Within GGA-PBEsol, Ga4Al2N3P3 (space group P3m1) is found to have a lattice constant a of 3.501 Å, a lattice constant c of 17.34 Å, a density of 4.219 g/cm³, a mean distance to the nearest neighbour of 2.089 Å, a shortest distance from Al to its first shell of neighbours of 2.068 Å and a longest distance from Al to its first shell of neighbours of 2.351 Å.
Within GGA-PBEsol, IrCo5 (space group #65) (uniaxial strain ε = -3% along [100]) is found to have a lattice constant a of 3.440 Å, a lattice constant b of 10.64 Å, a lattice constant c of 3.595 Å, a density of 12.29 g/cm³, a mean distance to the nearest neighbour of 2.434 Å and a shortest distance from Co to its first shell of neighbours of 2.399 Å.
Within LDA, IrAl4 (space group #12) (at p = 10 GPa) is found to have a lattice constant a of 8.721 Å, a lattice constant b of 2.808 Å, a lattice constant c of 6.378 Å, a density of 7.266 g/cm³, a mean distance to the nearest neighbour of 2.565 Å and a mean distance from the Ir site to its 12 nearest neighbours of 2.655 Å.
PtNiGe2 (space group #11) was studied in GGA-PBEsol, where its lattice constant a equals 5.454 Å, its lattice constant b equals 3.596 Å, its lattice constant c equals 5.994 Å, its density equals 11.27 g/cm³, its mean distance to the nearest neighbour equals 2.390 Å and its β of the conventional cell equals 90.10 °.
cubic perovskite SrRuO3 was studied in GGA-PBEsol, where its lattice constant a equals 3.905 Å, its density equals 6.599 g/cm³ and its mean distance to the nearest neighbour equals 2.114 Å. Experiment gives SrRuO3 (orthorhombic, Pnma) a density of 6.484 g/cm³.
Ru3Ir (space group #25) ((001) in-plane biaxial strain of +3%) was studied in GGA-PBE, where its lattice constant a equals 2.810 Å, its lattice constant b equals 4.446 Å, its lattice constant c equals 4.650 Å, its density equals 14.16 g/cm³, its mean distance to the nearest neighbour equals 2.711 Å and its shortest distance from Ir to its first shell of neighbours equals 2.715 Å.
TaW2Mo2C5 (space group #156) (at p = 4.5 GPa) was studied in GGA-PBE, where its lattice constant a equals 2.928 Å, its lattice constant c equals 14.20 Å, its density equals 12.61 g/cm³, its mean distance to the nearest neighbour equals 2.192 Å, its shortest distance from C to its first shell of neighbours equals 2.169 Å and its longest distance from C to its first shell of neighbours equals 2.261 Å.
Within GGA-PBE, β-Si3N4 (space group P63/m) (+0.75% biaxial strain in the (0001) plane) is found to have a lattice constant a of 7.721 Å, a lattice constant c of 2.918 Å, a density of 3.092 g/cm³, a mean distance to the nearest neighbour of 1.752 Å, a shortest distance from Si to its first shell of neighbours of 1.752 Å and a longest distance from Si to its first shell of neighbours of 1.757 Å. In experiments on unstrained Si3N4 (β, P63/m), a = 7.607, c = 2.91 Å (ceramic, sintered with BeO addition, X-ray diffraction) and the density is 3.187 g/cm³ (calculated from lattice constants).
ThCr2Si2-type LaCo2P2 (space group #139) was studied in GGA-PBEsol, where its lattice constant a equals 3.676 Å, its lattice constant c equals 11.38 Å, its density equals 6.888 g/cm³, its mean distance to the nearest neighbour equals 2.366 Å, its shortest distance from P to its first shell of neighbours equals 2.187 Å and its longest distance from P to its first shell of neighbours equals 2.187 Å. Experiment gives it a = 3.815, c = 11.04 Å.
In2GaAlO6 (space group #187) was studied in GGA-PBEsol, where its lattice constant a equals 3.289 Å, its lattice constant c equals 11.96 Å, its density equals 6.258 g/cm³ and its mean distance to the nearest neighbour equals 1.963 Å.
Within r²SCAN, Pt3CoGeSi3 (space group Pm) (-1.5% biaxial strain in the (001) plane) is found to have a lattice constant a of 5.381 Å, a lattice constant b of 3.488 Å, a lattice constant c of 6.073 Å, a density of 11.67 g/cm³, a mean distance to the nearest neighbour of 2.359 Å and a shortest distance from Si to its first shell of neighbours of 2.308 Å.
Within PBE+D3(BJ), SnPt3SSe7 (space group #6) is found to have a lattice constant a of 6.521 Å, a lattice constant b of 3.769 Å, a lattice constant c of 10.21 Å, a density of 8.529 g/cm³, a mean distance to the nearest neighbour of 2.518 Å and a β of the conventional cell of 90.46 °.
In2Ga3Al3N8 (space group #6) was studied in GGA-PBEsol, where its lattice constant a equals 7.697 Å, its lattice constant b equals 3.230 Å, its lattice constant c equals 7.722 Å, its density equals 5.474 g/cm³, its mean distance to the nearest neighbour equals 1.936 Å and its β of the conventional cell equals 93.34 °.
K3Ni2Nb3O12 (space group #157) was studied in PBE+U, where its lattice constant a equals 9.615 Å and its lattice constant c equals 4.048 Å.
Within GGA-PBE, Zr2TiSnS8 (space group #12) is found to have a lattice constant a of 12.42 Å, a lattice constant b of 7.403 Å, a lattice constant c of 7.286 Å, a density of 3.587 g/cm³, a mean distance to the nearest neighbour of 2.513 Å and a β of the conventional cell of 123.2 °.
NaBeSb (space group #194) was studied in GGA-PBEsol, where its lattice constant a equals 4.140 Å, its lattice constant c equals 9.168 Å, its density equals 3.752 g/cm³, its mean distance to the nearest neighbour equals 2.698 Å, its shortest distance from Na to its first shell of neighbours equals 3.312 Å and its longest distance from Na to its first shell of neighbours equals 3.312 Å. Experiment gives it a = 4.144, c = 9.32 Å (single crystal, powder and single-crystal diffraction) and a density of 3.71 g/cm³ (Ni2In type, directly measured density).
MoSSe (space group #156) was studied in PBE+D3(BJ), where its lattice constant a equals 3.211 Å, its lattice constant c equals 24.80 Å, its density equals 6.209 g/cm³ and its mean distance to the nearest neighbour equals 2.454 Å. Measurements on MoSSe (P3m1) find a = 3.25 Å (film, 1 layer, 13 K, STM height profile).
Within GGA-PBE, ScGaAlN3 (space group I4mm) is found to have a lattice constant a of 3.079 Å, a lattice constant c of 12.73 Å, a density of 5.055 g/cm³, a mean distance to the nearest neighbour of 2.043 Å, a shortest distance from Sc to its first shell of neighbours of 2.179 Å and a longest distance from Sc to its first shell of neighbours of 2.220 Å.
violarite (FeNi2S4) was studied in GGA-PBEsol, where its lattice constant a equals 9.244 Å, its density equals 5.070 g/cm³, its mean distance to the nearest neighbour equals 2.135 Å, its shortest distance from Fe to its first shell of neighbours equals 2.083 Å and its longest distance from Fe to its first shell of neighbours equals 2.083 Å. In experiments on FeNi2S4 (Fd-3m), a = 9.464 Å (cubic) and the density is 4.79 g/cm³ (violarite, calculated from cell constant and ideal composition, X-ray cell).
Within GGA-PBE, TiAl (space group #187) is found to have a lattice constant a of 2.879 Å, a lattice constant c of 4.645 Å, a density of 3.727 g/cm³, a mean distance to the nearest neighbour of 2.856 Å, a shortest distance from Al to its first shell of neighbours of 2.856 Å and a longest distance from Al to its first shell of neighbours of 2.879 Å. In the lab, TiAl (P4/mmm) shows a density of 3.9 g/cm³.
BaSrSb4O12 (space group #10) was studied in GGA-PBE, where its lattice constant a equals 5.374 Å, its lattice constant b equals 9.311 Å, its lattice constant c equals 5.676 Å, its density equals 5.285 g/cm³, its mean distance to the nearest neighbour equals 2.093 Å and its β of the conventional cell equals 90.06 °.
Pd2Na (space group #194) ((0001) in-plane biaxial strain of -2.4%) was studied in GGA-PBE, where its lattice constant a equals 5.246 Å, its lattice constant c equals 17.85 Å, its density equals 7.365 g/cm³, its mean distance to the nearest neighbour equals 2.780 Å, its shortest distance from Pd to its first shell of neighbours equals 2.603 Å and its longest distance from Pd to its first shell of neighbours equals 2.718 Å.
Within GGA-PBEsol, WVO4 (space group #119) (at p = 5 GPa) is found to have a lattice constant a of 3.848 Å, a lattice constant c of 8.067 Å, a density of 8.309 g/cm³ and a mean distance to the nearest neighbour of 1.924 Å.
K4ZnP2 (space group R-3m) (+0.5% biaxial strain in the (0001) plane) was studied in GGA-PBE, where its lattice constant a equals 5.685 Å, its lattice constant c equals 26.22 Å, its density equals 1.926 g/cm³, its mean distance to the nearest neighbour equals 2.848 Å, its shortest distance from Zn to its first shell of neighbours equals 2.224 Å and its longest distance from Zn to its first shell of neighbours equals 2.224 Å. In experiments on unstrained K4ZnP2 (R-3m), a = 5.664 Å (single crystal, single-crystal X-ray diffraction).
La3CoNi2Hg (space group Cmcm) was studied in GGA-PBE, where its lattice constant a equals 4.280 Å, its lattice constant b equals 10.60 Å and its lattice constant c equals 13.73 Å.
Within r²SCAN, simple cubic Sb is found to have a lattice constant a of 3.087 Å, a density of 6.873 g/cm³, a mean distance to the nearest neighbour of 3.087 Å and a shortest distance from Sb to another atom of 3.087 Å. Experimentally, it has a = 3.16 Å (diffraction). Experimentally, Sb (alpha (grey), rhombohedral, R-3m) has a density of 6.68 g/cm³ (298 K).
SrCd4S5 (space group R-3m) was studied in GGA-PBEsol, where its lattice constant a equals 3.921 Å, its lattice constant c equals 47.26 Å, its density equals 5.524 g/cm³, its mean distance to the nearest neighbour equals 2.737 Å, its shortest distance from S to its first shell of neighbours equals 2.706 Å and its longest distance from S to its first shell of neighbours equals 2.904 Å.
TiNBr (space group #65) (at p = 6 GPa) was studied in GGA-PBE, where its lattice constant a equals 6.410 Å, its lattice constant b equals 9.346 Å, its lattice constant c equals 3.130 Å, its density equals 5.021 g/cm³, its mean distance to the nearest neighbour equals 2.152 Å and its mean distance from the Ti site to its first shell of neighbours equals 1.990 Å.
Within GGA-PBEsol, fergusonite LaNbO4 ((010) in-plane biaxial strain of -0.5%) is found to have a lattice constant a of 7.212 Å, a lattice constant b of 11.48 Å, a lattice constant c of 5.132 Å, a density of 6.054 g/cm³, a mean distance to the nearest neighbour of 1.972 Å and a shortest distance from Nb to its first shell of neighbours of 1.855 Å. As measured, LaNbO4 (C2/c) has a = 7.358, b = 11.538, c = 5.213 Å (single crystal, single-crystal X-ray diffraction, on the paper's own axes). As measured, unstrained LaNbO4 (monoclinic, C2/c) has a density of 5.906 g/cm³ (powder, X-ray density, XRD unit cell).
Within GGA-PBEsol, SrMnTiSe4 (space group #74) ((001) in-plane biaxial strain of +3%) is found to have a lattice constant a of 7.927 Å, a lattice constant b of 8.146 Å, a lattice constant c of 11.16 Å, a density of 4.665 g/cm³, a mean distance to the nearest neighbour of 2.579 Å and a shortest distance from Ti to its first shell of neighbours of 2.534 Å.
Within PBE+U, BeCo2O4 (space group #227) is found to have a lattice constant a of 7.730 Å.
Within GGA-PBEsol, TaNbMo2 (space group #10) (uniaxial strain ε = +1.2% along [100]) is found to have a lattice constant a of 2.835 Å, a lattice constant b of 4.440 Å, a lattice constant c of 5.279 Å, a density of 11.81 g/cm³, a mean distance to the nearest neighbour of 2.735 Å and a shortest distance from Ta to its first shell of neighbours of 2.739 Å.